Simulation summary

SnSi5C6 in P3m1, -1.5% biaxial strain in the (10-10) plane by DFT (r2SCAN) -> lattice constant c 15.36 Å, density 4.183 g/cm³, mean distance to the nearest neighbour 1.876 Å, shortest distance from Si to its first shell of neighbours 1.819 Å, longest distance from Si to its first shell of neighbours 1.925 Å, strain normal to the (10-10) plane 0.546 %
Sn2Si3Ge5 in I-4m2, +1.5% (100) biaxial strain by DFT (PBEsol) -> lattice constant c 29.25 Å, density 4.661 g/cm³, mean distance to the nearest neighbour 2.491 Å, shortest distance from Sn to its first shell of neighbours 2.606 Å, longest distance from Sn to its first shell of neighbours 2.622 Å, strain normal to the (100) plane -1.011 %
tetragonal perovskite potassium niobate, uniaxial strain ε = +0.8% along [100] by DFT (PBEsol) -> lattice constant c 4.046 Å, density 4.653 g/cm³, mean distance to the nearest neighbour 2.101 Å, shortest distance from K to its first shell of neighbours 2.777 Å, longest distance from K to its first shell of neighbours 2.912 Å, mean transverse strain -0.226 % [expt.: unstrained KNbO3 (distorted perovskite, Amm2): density = 4.62 g/cm³; unstrained KNbO3 (tetragonal, P4mm): a = 3.997, c = 4.064 Å (phase above 224 C)]
V5B2Si T2 phase, -1.6% (100) biaxial strain by DFT (r2SCAN) -> lattice constant c 10.54 Å, density 5.840 g/cm³, mean distance to the nearest neighbour 2.154 Å, shortest distance from Si to its first shell of neighbours 2.426 Å, longest distance from Si to its first shell of neighbours 2.634 Å, strain normal to the (100) plane 0.742 % [expt.: unstrained V5B2Si (T2, I4/mcm): a = 5.81, c = 10.79 Å (X-ray powder diffraction)]
GeSi5N8 in I-4, +0.75% (100) biaxial strain by DFT (PBE) -> lattice constant c 6.634 Å, density 3.811 g/cm³, mean distance to the nearest neighbour 1.761 Å, shortest distance from Si to its first shell of neighbours 1.743 Å, longest distance from Si to its first shell of neighbours 1.779 Å, strain normal to the (100) plane -0.767 %
Zr6MnTe2 in P-62m, -1.5% biaxial strain in the (10-10) plane by DFT (PBE) -> lattice constant c 3.583 Å, density 7.513 g/cm³, mean distance to the nearest neighbour 2.806 Å, shortest distance from Zr to its first shell of neighbours 2.601 Å, longest distance from Zr to its first shell of neighbours 3.583 Å, strain normal to the (10-10) plane 1.399 %
SrMgS2 in R-3m, uniaxial strain ε = -1% along [11-20] by DFT (PBE) -> lattice constant c 19.60 Å, density 3.260 g/cm³, mean distance to the nearest neighbour 2.752 Å, shortest distance from Mg to its first shell of neighbours 2.686 Å, longest distance from Mg to its first shell of neighbours 2.720 Å, mean transverse strain 0.282 %
CaGa2 in R-3m by DFT (PBEsol) -> lattice constant c 27.89 Å, density 4.146 g/cm³, mean distance to the nearest neighbour 2.679 Å
LiAgSe in P4/nmm by DFT (PBEsol) (remark: doubtful: the k-mesh, or the interpolation on it, may be too coarse) -> lattice constant c 6.519 Å, density 6.223 g/cm³, mean distance to the nearest neighbour 2.599 Å, shortest distance from Ag to its first shell of neighbours 2.689 Å, longest distance from Ag to its first shell of neighbours 2.991 Å
Na4Cl3Br in I4/mmm, -0.75% biaxial strain in the (100) plane by DFT (PBE) -> lattice constant c 11.45 Å, density 2.424 g/cm³, mean distance to the nearest neighbour 2.830 Å, shortest distance from Cl to its first shell of neighbours 2.775 Å, longest distance from Cl to its first shell of neighbours 2.903 Å, strain normal to the (100) plane 0.381 %
Rb4HCl3 in P4/mmm, -1% biaxial strain in the (100) plane by DFT (PBEsol) -> lattice constant c 12.70 Å, density 2.822 g/cm³, mean distance to the nearest neighbour 3.125 Å, shortest distance from H to its first shell of neighbours 3.046 Å, longest distance from H to its first shell of neighbours 3.227 Å, strain normal to the (100) plane 0.804 %
hcp ruthenium, +1.5% (10-10) biaxial strain by DFT (r2SCAN) -> lattice constant c 4.328 Å, density 12.13 g/cm³, mean distance to the nearest neighbour 2.666 Å, shortest distance from Ru to its first shell of neighbours 2.666 Å, longest distance from Ru to its first shell of neighbours 2.749 Å, strain normal to the (10-10) plane -0.899 % [expt.: unstrained Ru (P63/mmc): a = 2.704, c = 4.278 Å (powder, X-ray diffraction); unstrained Ru (hcp, P63/mmc): density = 12.3 g/cm³ (293 K)]
Fe9Co5Ni2 in P4/mmm, uniaxial strain ε = -3.6% along [100] by DFT (PBEsol) -> lattice constant c 5.741 Å, density 8.685 g/cm³, mean distance to the nearest neighbour 2.420 Å, shortest distance from Fe to its first shell of neighbours 2.416 Å, longest distance from Fe to its first shell of neighbours 2.430 Å, mean transverse strain 1.452 %
TaNb3N4 in P-6m2, uniaxial strain ε = -1.6% along [11-20] by DFT (PBE) -> lattice constant c 11.20 Å, density 10.06 g/cm³, mean distance to the nearest neighbour 2.202 Å, shortest distance from Nb to its first shell of neighbours 2.201 Å, longest distance from Nb to its first shell of neighbours 2.228 Å, mean transverse strain 0.394 %
NaLiB2O4 in I-4, -3.6% uniaxial strain along [110] by DFT (PBE) -> lattice constant c 19.76 Å, density 2.989 g/cm³, mean distance to the nearest neighbour 1.648 Å, shortest distance from Li to its first shell of neighbours 2.043 Å, longest distance from Li to its first shell of neighbours 2.133 Å, mean transverse strain 1.237 %
SrZrGe2Si2 in Imm2 by DFT (PBE) (remark: doubtful) -> lattice constant c 17.26 Å
SnZnO2 in P4mm by r²SCAN+rVV10 (remark: doubtful) -> lattice constant c 4.569 Å
Tl5Bi3 in I4/mcm, uniaxial strain ε = +1.5% along [100] by DFT (LDA) -> lattice constant c 13.84 Å, density 11.73 g/cm³, mean distance to the nearest neighbour 3.231 Å, shortest distance from Tl to its first shell of neighbours 3.165 Å, longest distance from Tl to its first shell of neighbours 3.884 Å, mean transverse strain -0.656 %
Ba3SrTa2O9 in P63/mmc, -0.8% (10-10) biaxial strain by DFT (r2SCAN) -> lattice constant c 15.77 Å, density 6.738 g/cm³, mean distance to the nearest neighbour 2.160 Å, shortest distance from Ba to its first shell of neighbours 2.773 Å, longest distance from Ba to its first shell of neighbours 3.050 Å [expt.: unstrained Ba3SrTa2O9 (P63/mmc): a = 6.079, c = 15.32 Å (diffraction)]
scandium tantalate in I-4m2, uniaxial strain ε = -3% along [100] by DFT (r2SCAN) -> lattice constant c 10.49 Å, density 6.108 g/cm³, mean distance to the nearest neighbour 1.980 Å, shortest distance from Ta to its first shell of neighbours 1.945 Å, longest distance from Ta to its first shell of neighbours 2.006 Å, mean transverse strain 1.115 %
tetragonal lead(II) oxide by r²SCAN+D3(BJ) (remark: doubtful) -> lattice constant c 5.033 Å [expt.: a = 3.973, c = 5.019 Å (litharge (tetragonal, B10))]
Sn3Ge3N8 in P-6, uniaxial strain ε = -1% along [1-100] by DFT (PBEsol) -> lattice constant c 3.245 Å, density 5.760 g/cm³, mean distance to the nearest neighbour 1.896 Å, shortest distance from Ge to its first shell of neighbours 1.831 Å, longest distance from Ge to its first shell of neighbours 1.896 Å, mean transverse strain 0.268 %
Ti3Mo3Co7 in R3m, +1.5% (11-20) biaxial strain by DFT (PBEsol) -> lattice constant c 25.41 Å, density 8.614 g/cm³, mean distance to the nearest neighbour 2.447 Å, shortest distance from Co to its first shell of neighbours 2.322 Å, longest distance from Co to its first shell of neighbours 2.877 Å, strain normal to the (11-20) plane -1.052 %
GaScAl2O6 in R3, +1.6% biaxial strain in the (11-20) plane by DFT (PBE) -> lattice constant c 13.72 Å, density 4.365 g/cm³, mean distance to the nearest neighbour 1.932 Å, shortest distance from O to its first shell of neighbours 1.891 Å, longest distance from O to its first shell of neighbours 2.225 Å, strain normal to the (11-20) plane -1.200 %